Calculated properties

Task: estimate the LDA result for orthorhombic BIn4Sb5 (Imm2, no. 44) (remark: doubtful: it includes the strain energy of another functional's geometry).
Answer: E_f 0.12 eV per atom

Task: estimate the PBEsol result for tetragonal CoFeGe2Sc (I-4m2, no. 119) (-2.25% biaxial strain in the (001) plane).
Answer: density of electronic states g(E) within roughly 0.2 eV on either side of the Fermi level 0.775 states/eV per atom, energy relative to the unstrained structure 10.85 meV per atom and average in-plane stress (tensile positive) -5.002 GPa

Task: estimate the LDA result for orthorhombic GaInN4Y2 (Amm2, no. 38).
Answer: computed band gap 0.41 eV

Task: estimate the MS1 result for trigonal BaO6PV (P312, no. 149).
Answer: orientationally averaged effective hole mass (harmonic average) 1.419 m_e

Task: estimate the r²SCAN+D3(BJ) result for orthorhombic BrClLuScTe2 (Pmm2, no. 25) (-3% biaxial strain in the (001) plane).
Answer: atomic volume 29.5 Å^3/atom

Q: What does PBEsol give for TiRuWN3 (P-6)?
A: The elastic constant C33 is 855.4 GPa, the elastic constant C44 is 23.66 GPa, the Drude plasma energy ħω_p averaged over directions is 3.619 eV, the in-plane Drude plasma frequency is 3.052 eV, the ωp ∥ c is 4.544 eV and the mean ρ0 × λ over crystal directions is 13.50 10⁻¹⁶ Ω m².

Task: estimate the WC result for LaTiGaGe2 (I-4m2) (remark: doubtful: the average over energy may be far from the value at the Fermi level itself, and can even change the other way).
Answer: density of electronic states g(E) within roughly 0.2 eV on either side of the Fermi level 0.753 states/eV per atom

When BaO (Fm-3m) is measured, the highest zone-centre phonon is 146 cm⁻¹ (infrared TO mode).
Task: estimate the r²SCAN+D3(BJ)-ATM result for hexagonal BaO (P6_3mc, no. 186) (remark: without LO-TO splitting).
Answer: ω_max(Γ) 376 1/cm